Task: estimate the r²SCAN result for Mg3Zn2O5 in C2/m (-1.5% biaxial strain in the (010) plane).
Answer: strain energy 5.124 meV/atom and half-trace of the in-plane stress tensor (compression negative) -5.886 GPa

Task: estimate the HSE result for MgHf3P4 in Pm-3m.
Answer: E$_f$ -1.2 eV per atom

Task: estimate the GGA-PBEsol result for TaWMoAs3 in R3.
Answer: DOS within ~0.2 eV of E$_F$ 0.575 states/eV per atom, isotropic shear modulus μ (Hill approximation) 113.0 GPa, Young's modulus (Voigt–Reuss–Hill average) 285.4 GPa, elastic stiffness constant C$_{11}$ 281.4 GPa, elastic stiffness constant C$_{12}$ 117.3 GPa and elastic stiffness constant C$_{13}$ 166.8 GPa

Q: What does LDA (VWN) give for ZrTi$_2$Se$_6$ in P$\bar{3}$m1, #164 (uniaxial [1$\bar{1}$00] strain of -3.6%)?
A: The DOS within ~0.2 eV of E$_F$ is 0.294 states/eV per atom.

Task: estimate the MACE-MPA-0 (machine-learned potential) result for BAl$_3$P$_3$As in Pm, #6 (remark: without LO-TO splitting).
Answer: ω$_{max}$(Γ) 431 cm-1

Q: What does r²SCAN+D3(BJ) give for BiIn2SbTe6 in Cm (+2.25% shear strain between [100] and [010]) (remark: without LO-TO splitting)?
A: The ω$_{max}$(Γ) is 169 cm-1.

Q: What does HSE give for PbO2 in Pnma?
A: The lowest Γ-point phonon frequency excluding acoustic modes (imaginary reported as negative) is 56.41 cm-1.

Task: estimate the EAM (force field) result for L11 PtPd.
Answer: lowest Γ-point phonon frequency excluding acoustic modes (imaginary reported as negative) 82.78 cm-1

Task: estimate the r²SCAN+D3(BJ) result for Ca$_2$AgAlS$_4$ in I$\bar{4}$2m, #121.
Answer: theoretical electronic band gap 2.5 eV

Task: estimate the r²SCAN+rVV10 result for Mn$_2$C in Pnnm, #58.
Answer: DOS within ~0.4 eV of E$_F$ 0.435 states/eV per atom, electron spin polarization in an energy window around E$_F$ -15.57 % and maximum local spin moment 2.642 μB

Task: estimate the GGA-PBEsol result for Cs$_2$Na$_2$SeTe in P4mm, #99.
Answer: direction-averaged n(0) 2.093 and birefringence n$_∥$ − n$_⊥$ relative to the optic axis -0.021

Task: estimate the r²SCAN result for SiGe$_2$S$_6$ in Fdd2, #43 (remark: doubtful: two programs disagree under PBEsol).
Answer: a-axis lattice constant 11.16 angstrom and c-axis length 7.956 angstrom

Q: What does SCAN give for VRu2Ga in Fm-3m?
A: The DOS within ~0.2 eV of E$_F$ is 0.128 states/eV per atom.

Task: estimate the LMBJ result for Ag$_2$BiSbSe$_4$ in P2/m, #10.
Answer: electron effective mass 0.21 m_0

Q: What does LDA give for BaSiF6 in R-3m (+3% uniaxial strain along [0001])?
A: The atomic volume is 13 Å³/atom.
In experiments on unstrained BaSiF6 (R-3m), the volume is 13.08 Å³/atom (diffraction).

Task: estimate the PET-OMat-S (machine-learned potential) result for ordered ZnS$_{0.5}$Te$_{0.5}$ in C2, #5.
Answer: atomic volume 25 Å³/atom

Q: What does HLE16 give for Cs$_2$VMnF$_6$ in Fm$\bar{3}$m, #225 (in the unit cell of Rb$_2$VMnF$_6$)?
A: The maximum local spin moment is 4.733 μB.

Q: What does PET-OMat-S (machine-learned potential) give for Cu$_2$PtAl$_3$ in Cmmm, #65?
A: The atomic volume is 14 Å³/atom.

Task: estimate the optB88-vdW result for LiVSe3 in Cm.
Answer: E$_f$ -0.7 eV per atom

Q: What does r²SCAN+SOC give for BaAu$_3$ in R$\bar{3}$m, #166?
A: The DOS within ~0.2 eV of E$_F$ is 0.285 states/eV per atom.

Task: estimate the HSE result for BaAl$_2$O$_4$ in P6$_3$22, #182 (uniaxial [1$\bar{1}$00] strain of +1.5%) (remark: without LO-TO splitting).
Answer: ω$_{max}$(Γ) 977 cm-1

Task: estimate the GGA-PBEsol result for Sr2CuAl in R3m.
Answer: bulk resistivity at room temperature 49 μΩ-cm

Task: estimate the r²SCAN result for ZnP$_2$ in P6$_3$/mmc, #194 (in the unit cell of HgP$_2$) (remark: doubtful: it relaxed to a cell whose proportions differ from the given one's by over 8%).
Answer: lowest Γ-point phonon frequency excluding acoustic modes (imaginary reported as negative) -33.26 cm-1

Q: What does HSE give for SrLaPt2Sb2 in P-3m1?
A: The lowest Γ-point phonon frequency excluding acoustic modes (imaginary reported as negative) is 22.27 cm-1.

Q: What does MS0 give for Mg$_2$CdZnTe$_4$ in R3m, #160?
A: The E$_f$ is -0.7 eV per atom.

Q: What does DD-RSH-CAM give for MgGeO3 in Pmma?
A: The theoretical minimum direct band gap is 6.011 eV.
In the lab, MgGeO3 (Pbca) shows an optical gap of 5.68 eV (polycrystal, 295 K, diffuse reflectance).

Q: What does GGA-PBEsol give for ordered Ge$_{0.25}$Sn$_{0.625}$Si$_{0.125}$ in Cmm2, #35 (biaxially strained by -3% in the (001) plane)?
A: The lowest Γ-point phonon frequency excluding acoustic modes (imaginary reported as negative) is 36.29 cm-1.

Task: estimate the HSE result for GaAlNP in P222$_1$, #17 (remark: doubtful).
Answer: theoretical minimum direct band gap 0.372 eV

Task: estimate the GGA-PBEsol result for Y$_4$As$_3$N in Pm$\bar{3}$m, #221.
Answer: theoretical electronic band gap 0.0 eV

Task: estimate the GGA-PBEsol result for CaMgTl$_2$Br$_5$Cl in P1, #1.
Answer: mass density 5.005 g/cm3, average distance from each atom to its closest neighbor 2.741 angstrom, a-axis lattice constant 7.317 angstrom, unit cell dimension b 7.412 angstrom, c-axis length 7.572 angstrom and mean interatomic distance between chlorine and its 2 nearest neighbouring atoms 2.576 angstrom

Task: estimate the RPA@r²SCAN result for Sn2AsTe in R-3m (remark: doubtful: it includes the strain energy of another functional's geometry).
Answer: E$_f$ -0.1 eV per atom

Q: What does MACE-MPA-0 (machine-learned potential) give for TaMnIrAl in F$\bar{4}$3m, #216 (uniaxial [111] strain of +0.75%)?
A: The atomic volume is 14 Å³/atom.